Calculations on orthorhombic InAl2As2Sb in #44 (uniaxial strain ∥ [001]: -3%, transverse dimensions constant) with HSE06 yield a theoretical smallest direct gap of 1.243 eV.
Calculations on trigonal Al2PAs in #156 (using the Ga2PAs cell parameters) with PBE+D3 yield a theoretical smallest direct gap of 1.915 eV.
Calculations on monoclinic In2Al5P2Sb5 in #8 with PBE+D3 yield a theoretical smallest direct gap of 0.472 eV.
With GGA-PBEsol, we obtain for zinc-blende SiSn a theoretical smallest direct gap of 0.548 eV.
Calculations on 2H-WTe2 in P63/mmc with HSE06 yield a theoretical smallest direct gap of 1.378 eV.
Calculations on HfTiO4 in P-4m2 with HSEsol yield a theoretical smallest direct gap of 3.885 eV.
Calculations on orthorhombic SbNbO4 in #65 (at 4 GPa) with LDA (remark: doubtful: the gap is so narrow that the bands may be crossed or inverted) yield a theoretical smallest direct gap of 0.197 eV. Measurements on SbNbO4 (Pna21) at ambient pressure find a band gap of 3.1 eV (powder, diffuse reflectance).
Calculations on rhombohedral scandium gallium nitride (Sc3Ga2N5) in #166 (using the Sc3In2N5 cell parameters) with SCAN yield a theoretical smallest direct gap of 2.064 eV.
Calculations on monoclinic Ga3AlP3As in #8 (biaxial ε∥ = +1.5%, (001) plane) with PBE+D3(BJ) yield a theoretical smallest direct gap of 1.188 eV.
With GGA-PBE, we obtain for Ba2AlTaO6 in P4/mmm (+5.4% shear strain between [100] and [001]) a theoretical smallest direct gap of 1.270 eV.
Calculations on orthorhombic SnGeO4 in #65 (biaxial ε∥ = +2%, (001) plane) with GGA-PBEsol yield a theoretical smallest direct gap of 0.748 eV.
Calculations on trigonal gallium aluminum antimonide (GaAl2Sb3) in #156 (uniaxial strain ∥ [0001]: +1.2%) with GW (G₀W₀@PBE) yield a theoretical smallest direct gap of 0.843 eV.
With r²SCAN+D3(BJ), we obtain for orthorhombic AlB3P4 in #25 (at 1.5 GPa) a theoretical smallest direct gap of 0.887 eV.
Calculations on cuprite (Cu2O) (biaxial ε∥ = +1.2%, (001) plane) with HSE03 yield a theoretical smallest direct gap of 1.767 eV. When unstrained Cu2O (cubic, Pn-3m) is measured, the band gap is 2.17 eV (298 K).
With GGA-PBEsol, we obtain for tetragonal zinc chromium oxide (ZnCr2O4) in #141 (biaxial ε∥ = +0.75%, (001) plane) a theoretical smallest direct gap of 1.206 eV.
With WC, we obtain for an atomically thin sheet of WSSe (biaxial strain ε∥ = +1%) a theoretical smallest direct gap of 1.575 eV.
With HSE06, we obtain for ScGaAlN3 in P3m1 (+1.8% shear strain between [1-100] and [11-20]) a theoretical smallest direct gap of 3.183 eV.
With GW (G₀W₀@PBE), we obtain for gallium nitride (GaN) (uniaxial strain ∥ [0001]: -1%) a theoretical smallest direct gap of 3.155 eV. In the lab, unstrained GaN (wurtzite, P63mc) shows a band gap of 3.51 eV (2 K).
With HSE03, we obtain for rhombohedral scandium indium gallium oxide (Sc2InGaO6) in #146 (uniaxial strain ∥ [1-100]: -1.5%) a theoretical smallest direct gap of 4.723 eV.
With HSE06, we obtain for orthorhombic Al3P2As in #44 a theoretical smallest direct gap of 2.316 eV.
With PBE0@PBE, we obtain for monoclinic Si3CO8 in #5 (biaxial ε∥ = -0.75%, (001) plane) a theoretical smallest direct gap of 8.699 eV.
With r²SCAN0, we obtain for HfSiN2O in P21 a theoretical smallest direct gap of 5.917 eV.
Calculations on CaSnHf2O6 in P4/mmm (on the lattice of PbSnHf2O6) with HSE06@PBE yield a theoretical smallest direct gap of 4.032 eV.
Calculations on rhombohedral Ba2BiSbO6 in #148 (biaxial ε∥ = -1.6%, (10-10) plane) with HSE06@PBE yield a theoretical smallest direct gap of 4.108 eV.